Calculated properties

1. monoclinic niobium molybdenum cobalt silicide Nb3MoCo4Si4 (Pm, No. 6): DFT-HSE06 average volume per atom 12.8 Å^3/atom
2. monoclinic W2ReS4Se2 (Cm, No. 8): r2SCAN+D3(BJ) average volume per atom 18.7 Å^3/atom
3. anatase titanium dioxide: Buckingham (force field) average volume per atom 11.3 Å^3/atom [observed: volume 11.17 Å³/atom (diffraction)]
4. Pt5Ni7 (C2/m): MEAM (force field) average volume per atom 12.7 Å^3/atom